formula  symmetry  system  lab value  theory  result
K3GaP2O8  C2/m  -  -  PBEsol  compression modulus 74 GPa
rhombohedral Cd1 Se4 Te1 Zn4  R3m  +1.6% biaxial strain in the (11-20) plane  -  Stillinger-Weber (force field)  strain-induced change in total energy 4.455 meV atom⁻¹; average of the two in-plane principal stresses (tension taken as positive) 1.789 GPa
LaCoZnGa2  I-4m2  -  -  HSE06  C13 54.08 GPa; C33 126.2 GPa; C44 65.85 GPa; largest atomic spin magnetic moment 1.991 Bohr magnetons; ν_H 0.213; isotropic aggregate V_P 4.751 km s⁻¹
MnVCo6Ga4  C2/m  -  -  PBEsol+SOC  magnetization M 0.52 μB/atom
rhombohedral N2 O2 Pt1  R3̄m  -  -  PBEsol0  calculated smallest direct gap 4.758 eV
tetragonal Co1 Si1 Ta4  I422  +1.6% uniaxial strain along [110], other dimensions held  -  r2SCAN  electronic DOS in a window of about ±0.2 eV centered on the Fermi energy 0.871 states/eV per atom; strain-induced change in total energy 4.915 meV atom⁻¹; tension-positive uniaxial stress 6.069 GPa
rhombohedral Li₂HfCl₆ (lithium hafnium chloride)  R3̄  -  -  rVV10  heat of formation -2.06 eV atom⁻¹
cubic Ag1 Al1 Au1 Y1  F4̄3m  -  -  HSE06  calculated electronic band gap 0.00 eV
rhombohedral As5 B1 In4  R3m  on the lattice of In4BSb5  -  AM05  calculated electronic band gap 0.00 eV
tetragonal Al1 Mo1  P4/nmm  -  -  PET-OMAD-S (machine-learned potential)  VRH shear modulus G 81.46 GPa; Young's modulus (Voigt–Reuss–Hill average) 210.8 GPa; C11 247.1 GPa; C12 154.0 GPa; C13 128.5 GPa; C33 226.2 GPa
orthorhombic Hf4 N1  Cmmm  on the lattice of Ti4N  -  HSE06  calculated electronic band gap 0.00 eV
Ba2V3O9  P21  +1.5% uniaxial strain along [001]  unstrained Ba2V3O9 (P21): volume 14.70 Å³/atom (diffraction)  PET-OMat-S (machine-learned potential)  V/N 16.1 Å^3/atom